Simulation summary

compound; symmetry; functional; calculated energy gap [eV]; measured
tetragonal GaAgGeSe4; No. 82; PBEsol0; 2.8; Ag0.5Ga0.5Ge0.5Se2 (alloy, I-42d): band gap = 1.86 eV